Simulation summary

Formula; Space group; Case; Method; Remark; Result; experimental value
β-NiAl; -; -; PET-MAD-S 1.6 (machine-learned potential); -; volume 11.7 Å³ per atom; volume = 11.96 Å³/atom (diffraction)
rhombohedral ordered LiTa0.5Nb0.5Se3; R3, rhombohedral; -; PBE; -; formation energy -0.76 eV per atom; -
hexagonal LaGa2; P6/mmm, hexagonal; -; LDA; -; "density of states within about 0.2 eV of the Fermi level 0.581 states/eV per atom; mean Fermi velocity 4.372 10⁵ m/s"; -
tetragonal NaMnWO4; P4_122, tetragonal; -; r2SCAN; -; net magnetic moment 0.57 μB per atom; -
tetragonal Sn2HfRuO6; I4/m, tetragonal; -; LDA; -; "density of states within about 0.2 eV of the Fermi level 0.452 states/eV per atom; spin polarisation near the Fermi level -33.21 %; largest spin moment on one atom 1.068 μB"; -
monoclinic Pb3Sn2TiO9; Pm, monoclinic; -0.8% biaxial strain parallel to (001); MACE-MPA-0 (machine-learned potential); -; volume 13.8 Å³ per atom; -
NbMoTe4; -; sheet, +1% biaxial strain in its plane; PBE; doubtful; density of states within about 0.2 eV of the Fermi level 0.402 states/eV per atom; -
rhombohedral ordered Tl2CTe0.5Se0.25S0.25; R3m, rhombohedral; +2% biaxial strain parallel to (11-20); HSE06; doubtful: the step to a band edge, which was taken from another method's bands, may not hold here; calculated band gap 0.00 eV; -